Simulation summary

[PBE] hexagonal WSi in P-6m2: E_form = -0.07 eV per atom
[PET-OMat-S (machine-learned potential)] PbZn4Se5 in R3m: E_form = -0.61 eV per atom
[rVV10] PbWS2Se2 in Cm: calculated band gap = 0.00 eV
[PBE] Zr2NTe in Pmm2, -3% biaxial strain in the (100) plane: mean atomic volume = 17.6 Å³/atom
[PBE] cubic CaHoPd2 in Fm-3m, biaxially strained by +1.5% in the (001) plane (remark: not the ground state; doubtful: it includes the strain energy of another functional's geometry): total energy per atom referenced to zero strain = -4.379 meV per atom
[SevenNet-l3i5+D3(BJ) (machine-learned potential)] monoclinic ordered In0.75Ga0.25N in Cm, biaxially strained by -1.2% in the (100) plane: mean atomic volume = 14.4 Å³/atom
[GW (G₀W₀@PBEsol)] tetragonal YOCl in P4/nmm, biaxially strained by +3% in the (001) plane: calculated Eg^dir = 6.965 eV
[LAK] monoclinic Sb2S3 in C2/m, -1.5% strain applied along the [100] axis: calculated band gap = 1.31 eV [measured: unstrained Sb2S3 (antimonite, Pnma): band gap 1.7 eV]
[PET-OMAD-S+D3(BJ) (machine-learned potential)] trigonal BaCa2F6 in P-3m1: mean atomic volume = 15.0 Å³/atom
[optB88-vdW] trigonal CoAg in P3m1, ε_biax = -1.5% in the (0001) plane, all other strains zero: mean density of states in a window of roughly ±0.2 eV centred on EF = 0.602 states/eV per atom, average vF = 4.625 10⁵ m/s, spin polarisation in the vicinity of the Fermi level = -50.01 %, highest spin magnetic moment among all atomic sites = 1.647 μ_B
[PBEsol] tetragonal Co2Pt3Si10 in I4/mmm, under 4.5 GPa pressure: mean atomic volume = 14.1 Å³/atom
[PBE] cristobalite-type AlPO4 in I-4: B0 = 20 GPa [measured: AlPO4 (berlinite, P3121): bulk modulus 36 GPa (single crystal, isothermal, K' assumed 4, diamond anvil cell XRD)]
[LDA] CoPt2Ni2 in Imm2: total magnetic moment per atom = 0.72 μ_B/atom
[PBE] orthorhombic Lu2Mn3Si6 in Cmmm: mean atomic volume = 16.0 Å³/atom
[HSE06@PBE] stishovite (SiO2): calculated band gap = 6.95 eV [measured: optical gap 8.75 eV (single crystal, 290 K, optical absorption threshold)]
[CHGNet 0.3.0 (machine-learned potential)] orthorhombic WMoS3O in Imma: highest Gamma-point phonon wavenumber of the calculated cell = 471.8 cm-1